Computed values

Formula & Symmetry & Case & Functional & Average volume per atom [Å3/atom] & experimental value \\
\hline
Ge & - & - & GFN1-xTB (tight binding) & 24.4 & volume = 22.63 Å³/atom (diffraction) \\
Ru & - & (0001) plane strained biaxially by +0.75% & rev-vdW-DF2 & 13.9 & unstrained Ru (P63/mmc): volume = 13.55 Å³/atom (diffraction) \\
WMoS$_{2}$Se$_{2}$ & P3m1 & - & PBE+D3(BJ) & 18.5 & - \\
CoFe & Cmmm & (001) plane strained biaxially by -2% & revPBE & 11.5 & unstrained CoFe (Pm-3m): volume = 11.66 Å³/atom (diffraction) \\
PbGe$_{9}$ & R3m & - & DFT-PBEsol & 24.5 & - \\
WMo$_{3}$S$_{8}$ & P$\bar{6}$m2 & (0001) plane strained biaxially by -1% & PET-OMat-S+D3(BJ) (machine-learned potential) & 17.2 & - \\
Sm2Mn3Si5 & Ibam & - & DFT-PBE & 15.9 & - \\
Sr$_{2}$BiTaO$_{6}$ & R$\bar{3}$ & (0001) plane strained biaxially by +2% & PET-OMAD-S+D3(BJ) (machine-learned potential) & 14.7 & - \\